Task: estimate the r2SCAN+U result for delafossite CuFeO2.
Answer: formation energy from the elements -1.26 eV/atom
Measurements on CuFeO2 (R-3m) find a formation enthalpy of -127.3 kcal/mol (single crystal, 298 K).

Task: estimate the r2SCAN+rVV10 result for InNbF8 (P2/c).
Answer: formation energy from the elements -3.13 eV/atom

Task: estimate the r²SCAN result for Ag2CdSnTe4 (P-42m).
Answer: formation energy from the elements -0.26 eV/atom

Task: estimate the r2SCAN+rVV10 result for Mg2WSe5 (Pc).
Answer: formation energy from the elements -0.90 eV/atom

Task: estimate the r²SCAN result for SrLa4Ni2N5 (I4/mmm).
Answer: formation energy from the elements -1.16 eV/atom

Q: What does r²SCAN give for CrCu11 (P2/c)?
A: The formation energy from the elements is 0.05 eV/atom.

Q: What does r2SCAN+rVV10 give for YAl3S6 (C2/c)?
A: The formation energy from the elements is -1.53 eV/atom.

Task: estimate the r²SCAN result for Y4Ge (P21/c).
Answer: formation energy from the elements -0.45 eV/atom

Q: What does r²SCAN give for Ti6Ge (P63/m)?
A: The formation energy from the elements is -0.22 eV/atom.

Task: estimate the r2SCAN+rVV10 result for Co2NbMoS6 (R-3m).
Answer: formation energy from the elements -0.86 eV/atom

Q: What does r2SCAN+rVV10 give for Bi2RuO7 (P1)?
A: The formation energy from the elements is -1.08 eV/atom.

Task: estimate the r²SCAN result for Y2Ge (Amm2).
Answer: formation energy from the elements -0.75 eV/atom

Task: estimate the r2SCAN+rVV10 result for BiAl2Se5 (P1).
Answer: formation energy from the elements -0.70 eV/atom

Task: estimate the r2SCAN+rVV10 result for YPSe3 (P21/c).
Answer: formation energy from the elements -1.09 eV/atom

Task: estimate the r²SCAN result for BaY2TiO6 (R3).
Answer: formation energy from the elements -3.57 eV/atom

Q: What does r²SCAN give for rh-In2O3?
A: The formation energy from the elements is -1.83 eV/atom.
Measurements on In2O3 (R-3c) find a formation enthalpy of -925.92 kJ/mol (α, 298 K).

Task: estimate the r²SCAN result for NbFeSb (F-43m).
Answer: formation energy from the elements -0.26 eV/atom

Q: What does PBEsol give for LaThCo2Ni8 (P6/mmm)?
A: The formation energy from the elements is -0.26 eV/atom.

Task: estimate the r2SCAN+U result for GaVO3 (P-1).
Answer: formation energy from the elements -2.35 eV/atom

Q: What does r²SCAN give for NaReSiO6 (C2/c)?
A: The formation energy from the elements is -2.29 eV/atom.

Q: What does r²SCAN give for Co2NbTe6 (P63/mmc)?
A: The formation energy from the elements is -0.28 eV/atom.

Task: estimate the r2SCAN+U result for CsFeO2 (Pbca).
Answer: formation energy from the elements -1.78 eV/atom

Task: estimate the r²SCAN result for Tc4Os3Al (P4/mmm).
Answer: formation energy from the elements -0.06 eV/atom

Q: What does r²SCAN give for Mo2FeB2 (P4/mbm)?
A: The formation energy from the elements is -0.45 eV/atom.

Q: What does r²SCAN give for MgB2O4 (I-4)?
A: The formation energy from the elements is -2.70 eV/atom.

Task: estimate the r²SCAN result for La2Mg3Ge3 (Pbam).
Answer: formation energy from the elements -0.64 eV/atom

Q: What does r2SCAN+rVV10 give for MgSn3As2Br2 (R-3m)?
A: The formation energy from the elements is -0.65 eV/atom.

Task: estimate the r2SCAN+rVV10 result for CaBi2SiO6 (P21/c).
Answer: formation energy from the elements -2.33 eV/atom

Task: estimate the r2SCAN+rVV10 result for Fe4S3 (P63).
Answer: formation energy from the elements -0.38 eV/atom

Q: What does r2SCAN+U give for ZnNi2ZrO5 (Cmcm)?
A: The formation energy from the elements is -2.10 eV/atom.

Task: estimate the r2SCAN+U result for Ti3O5 (P-1).
Answer: formation energy from the elements -3.23 eV/atom
Measurements on Ti3O5 (C2/m) find a formation enthalpy of -2459 kJ/mol (298 K, Kubaschewski thermochemical tables).

Q: What does r2SCAN+U give for CaNiScO4 (P21/c)?
A: The formation energy from the elements is -2.68 eV/atom.